[r2SCAN meta-GGA] 4H-ZnS (P63mc), at 2.5 GPa: mean phonon thermal conductivity κph at a temperature of 300 K = 32.44 W/m-K, 300 K lattice thermal conductivity (LTC) transverse to the c axis = 33.25 W/m-K, c-axis phonon thermal conductivity κph at T = 300 K = 30.82 W/m-K, direction-averaged lattice contribution to the thermal conductivity at 300 K with every element isotopically pure = 37.03 W/m-K; vs observed: ZnS (F-43m) at ambient pressure: thermal conductivity 27 W/(m K) (m-ZnS grade); ZnS (wurtzite, P63mc) at ambient pressure: thermal conductivity 27 W/(m K) (in the basal plane)
[PET-OMat-S (machine-learned potential)] zincblende GaSb: mean phonon thermal conductivity κph at a temperature of 300 K = 25.27 W/m-K, direction-averaged lattice contribution to the thermal conductivity at 300 K with every element isotopically pure = 25.82 W/m-K; vs observed: thermal conductivity 36 W/(m K) (300 K, handbook value)
[PET-OMat-S (machine-learned potential)] wurtzite CdSe (P6_3mc, hexagonal): mean phonon thermal conductivity κph at a temperature of 300 K = 8.494 W/m-K, 300 K lattice thermal conductivity (LTC) transverse to the c axis = 8.021 W/m-K, c-axis phonon thermal conductivity κph at T = 300 K = 9.439 W/m-K, direction-averaged lattice contribution to the thermal conductivity at 300 K with every element isotopically pure = 8.675 W/m-K; vs observed: thermal conductivity 6.2 W/(m K) (wurtzite, single crystal), thermal conductivity 6.2 W/(m K) (hexagonal, point group 6mm, single crystal, in the basal plane, 293 K), thermal conductivity 6.9 W/(m K) (hexagonal, single crystal, along c)
[GGA-PBEsol] NaLiCo2O4 (R-3m), 1 + 1 superlattice: mean phonon thermal conductivity κph at a temperature of 300 K = 23.38 W/m-K, 300 K lattice thermal conductivity (LTC) transverse to the c axis = 32.35 W/m-K, direction-averaged lattice contribution to the thermal conductivity at 300 K with every element isotopically pure = 23.62 W/m-K
[PET-OMat-S+D3(BJ) (machine-learned potential)] scheelite-type GeO4Zr: mean phonon thermal conductivity κph at a temperature of 300 K = 11.16 W/m-K, 300 K lattice thermal conductivity (LTC) transverse to the c axis = 12.82 W/m-K, c-axis phonon thermal conductivity κph at T = 300 K = 7.828 W/m-K, direction-averaged lattice contribution to the thermal conductivity at 300 K with every element isotopically pure = 11.38 W/m-K
[r2SCAN meta-GGA] gray tin (Sn), biaxially strained by +3% in the (001) plane: mean phonon thermal conductivity κph at a temperature of 300 K = 20.63 W/m-K, 300 K lattice thermal conductivity (LTC) transverse to the c axis = 21.63 W/m-K, c-axis phonon thermal conductivity κph at T = 300 K = 18.61 W/m-K, direction-averaged lattice contribution to the thermal conductivity at 300 K with every element isotopically pure = 21.71 W/m-K; vs observed: unstrained Sn (I41/amd): thermal conductivity 67 W/(m K) (273 K), thermal conductivity 0.516 W/(cm K), or 51.6 W/(m K) (along c, 298.2 K); unstrained Sn (β (white tin), I41/amd): thermal conductivity 0.759 W/(cm K) (single crystal, in the basal plane, 273.2 K)
[r2SCAN meta-GGA] ordered Mg0.4Zn0.6O (I4/mmm, tetragonal), biaxially strained by +3% in the (001) plane (remark: doubtful: two programs disagree under PBEsol): mean phonon thermal conductivity κph at a temperature of 300 K = 8.554 W/m-K, 300 K lattice thermal conductivity (LTC) transverse to the c axis = 8.640 W/m-K, direction-averaged lattice contribution to the thermal conductivity at 300 K with every element isotopically pure = 8.620 W/m-K
[PET-OMat-S (machine-learned potential)] ordered Ga0.5Al0.5P (Pmn2_1, orthorhombic): mean phonon thermal conductivity κph at a temperature of 300 K = 38.13 W/m-K, direction-averaged lattice contribution to the thermal conductivity at 300 K with every element isotopically pure = 38.94 W/m-K
[PET-OMat-S (machine-learned potential)] BeS2Zn (P-4m2, tetragonal), +1.5% strain applied along the [001] axis: mean phonon thermal conductivity κph at a temperature of 300 K = 23.95 W/m-K, 300 K lattice thermal conductivity (LTC) transverse to the c axis = 27.08 W/m-K, c-axis phonon thermal conductivity κph at T = 300 K = 17.68 W/m-K, direction-averaged lattice contribution to the thermal conductivity at 300 K with every element isotopically pure = 26.11 W/m-K
[r2SCAN meta-GGA] spinel CdGa2O4: mean phonon thermal conductivity κph at a temperature of 300 K = 12.27 W/m-K, direction-averaged lattice contribution to the thermal conductivity at 300 K with every element isotopically pure = 12.40 W/m-K
[PET-OMat-S (machine-learned potential)] scheelite-type MoO4Sr (I4_1/a, tetragonal): mean phonon thermal conductivity κph at a temperature of 300 K = 2.712 W/m-K, 300 K lattice thermal conductivity (LTC) transverse to the c axis = 2.937 W/m-K, c-axis phonon thermal conductivity κph at T = 300 K = 2.264 W/m-K, direction-averaged lattice contribution to the thermal conductivity at 300 K with every element isotopically pure = 2.760 W/m-K; vs observed: thermal conductivity 0.041 W/(cm K) (scheelite, single crystal, along c), thermal conductivity 4.2 W/(m K) (in the basal plane, 300 K), thermal conductivity 4.2 W/(m K) (tetragonal, single crystal, along c, 300 K)
[r2SCAN+D3(BJ)] S2Sn (Fd-3m, cubic) (remark: doubtful): mean phonon thermal conductivity κph at a temperature of 300 K = 6.970 W/m-K, direction-averaged lattice contribution to the thermal conductivity at 300 K with every element isotopically pure = 7.099 W/m-K; vs observed: S2Sn (P-3m1): thermal conductivity 3.45 W/(m K) (nanostructure, 16 nm, in the basal plane, 295 K, microfabricated thermoelectric measurement platform)